| crystal | symmetry | method | volume per atom [Å3/atom] | measured |
|---|---|---|---|---|
| Ag₃Sn | P6₃/mmc, hexagonal | DFT (PBEsol) | 18.2 | Ag3Sn (Pmmn): volume = 18.49 Å³/atom (diffraction) |
| PtSn | P213 | BEEF-vdW | 21.1 | PtSn (P63/mmc): volume = 19.78 Å³/atom (diffraction) |
| HfSnO₄ | C2/m, monoclinic | r2SCAN+D3(BJ) | 13.7 | - |
| Al₂B₂As₃P | Pm, monoclinic | AM05 | 17.2 | - |